Computed values

r²SCAN+rVV10 gives Ge₃S₂Se₄ (P3̄m1, trigonal) a wavenumber of the lowest-lying optical phonon at the Brillouin zone centre (negative if imaginary) of 19.61 cm^-1.

SCAN+rVV10 gives Cs₂AsF₅ (I4mm, tetragonal) an atomic volume of 21.6 Å^3/atom.

Experimentally, unstrained Cu2HgSnS4 (tetragonal, I-42m) has a density of 5.66 g/cm³ (X-ray density). Experimentally, unstrained Cu2HgSnS4 (I-42m) has a = 5.57 Å. r²SCAN predicts that Cu2HgSnS4 (I-42m) (-1.5% biaxial strain in the (001) plane) has a lattice parameter along the a axis of 5.504 Å, a lattice constant c of 11.15 Å, a theoretical density of 5.650 g/cc, a mean distance to the closest neighbouring atom of 2.348 Å, a shortest bond length from S to its first coordination sphere of 2.297 Å and a longest S bond length in the first coordination shell of 2.559 Å.

OFR2 predicts that Ti₃Cu (Pm3̄n, cubic) has a D(E) averaged from about 0.2 eV below to about 0.2 eV above E_F of 1.190 states/eV per atom.

GW (G₀W₀@PBEsol) predicts that Ga2S2Te (Cc) (-1.5% uniaxial strain along [100]) has a calculated minimum direct energy gap of 2.753 eV.

HSE gives Ge2Sn3 (R3m) an E_f of 0.05 eV per atom.

HSE gives Zr2VMoGa2 (P-4m2) an E_f of -0.49 eV per atom.

GFN1-xTB (tight binding) predicts that In₄P₂AsSb (I4̄2m, tetragonal) has an elastic stiffness c11 of 74.73 GPa, an elastic stiffness c12 of 52.61 GPa, an elastic stiffness c13 of 51.53 GPa, an elastic stiffness c33 of 72.75 GPa and an elastic stiffness c44 of 0.01 GPa.

HSE predicts that InGa₂AlAs₄ (Pmm2, orthorhombic) (+0.8% biaxial strain in the (100) plane) (remark: without LO-TO splitting) has a maximum zone-center phonon frequency (no LO-TO splitting) of 372 cm^-1.

SCAN+rVV10 gives B₃N₂P (Imm2, orthorhombic) (remark: doubtful) an orientationally averaged effective hole mass (harmonic average) of 0.369 m_e.

DFT-LDA gives WSSe (P6̄m2, hexagonal) (+3.6% shear strain between [1-100] and [0001]) a wavenumber of the lowest-lying optical phonon at the Brillouin zone centre (negative if imaginary) of 22.96 cm^-1.

r²SCAN+D3(BJ) gives Re₂MoS₄SeTe (Cm, monoclinic) (remark: doubtful: the gap is so narrow that the bands may be inverted) an orientationally averaged effective hole mass (harmonic average) of 0.928 m_e.

Experiment gives unstrained Co2FeSi (L2_1 full Heusler, Fm-3m) an ordered moment of 2.6 μB (for Fe, 300 K, XMCD at L2). r²SCAN+SOC gives Heusler Co₂FeSi (-2.4% uniaxial strain along [001]) a D(E) averaged from about 0.2 eV below to about 0.2 eV above E_F of 0.227 states/eV per atom, a highest spin magnetic moment among all atomic sites of 3.082 Bohr magnetons and a highest atom-resolved orbital moment m_L in absolute value of 0.038 Bohr magnetons.

GGA-PBEsol predicts that delafossite AgAlO₂ (R3̄m, rhombohedral) has an elastic stiffness c44 of 20.42 GPa, an ω_max(Γ) of the simulation cell of 695.5 cm^-1 and a ν_H of 0.333.

PBEsol+SOC predicts that MnFeZn₄ (P4/mmm, tetragonal) has a calculated bandgap energy of 0.00 eV.

evGW0@PBEsol gives CdZnTe2 (I-42d) a calculated minimum direct energy gap of 1.758 eV.

HSE predicts that Ca₅VO₆ (C2/m, monoclinic) (+1% uniaxial strain along [010]) (remark: not the ground state) has a lattice parameter along the a axis of 5.759 Å, a lattice parameter b of 10.10 Å, a lattice constant c of 5.750 Å, a theoretical density of 3.661 g/cc, a mean distance to the closest neighbouring atom of 2.311 Å and a shortest bond length from V to its first coordination sphere of 2.268 Å.

r²SCAN+SOC predicts that CaPdAlSi₂ (I4̄m2, tetragonal) (+1.2% biaxial strain in the (100) plane) has a D(E) averaged from about 0.2 eV below to about 0.2 eV above E_F of 0.208 states/eV per atom, a strain energy of 3.273 meV per atom and a direction-averaged in-plane stress σ_ip (positive for tension) of 2.437 GPa.

AM05 gives TiNi₅ (Cmmm, orthorhombic) (remark: doubtful: it includes the strain energy of another functional's geometry) an E_f of -0.31 eV per atom.

GW (G₀W₀@r²SCAN) predicts that SrInGaSnO₆ (R3, rhombohedral) has a calculated minimum direct energy gap of 3.693 eV.

In experiments on Cu2HgSiTe4 (I-42m), the density is 6.551 g/cm³ (stannite, 300 K, X-ray) and a = 6.092, c = 11.831 Å (stannite, 300 K). r²SCAN gives stannite Cu₂HgSiTe₄ a theoretical density of 6.418 g/cc, a mean distance to the closest neighbouring atom of 2.596 Å, a lattice parameter along the a axis of 6.151 Å, a lattice constant c of 11.84 Å and an average distance from the Si site to its 4 nearest neighbors of 2.556 Å.

AM05 gives LiZn₂GaMg (I4̄m2, tetragonal) an atomic volume of 18.7 Å^3/atom.

r²SCAN+rVV10 predicts that Pt₂Au (I4/mmm, tetragonal) has a D(E) averaged from about 0.2 eV below to about 0.2 eV above E_F of 1.196 states/eV per atom and a mean carrier speed at the Fermi energy of 3.738 10⁵ m/s.

r²SCAN gives La₄S₄TeSe (C2/m, monoclinic) (remark: doubtful) an orientationally averaged effective hole mass (harmonic average) of 1.792 m_e.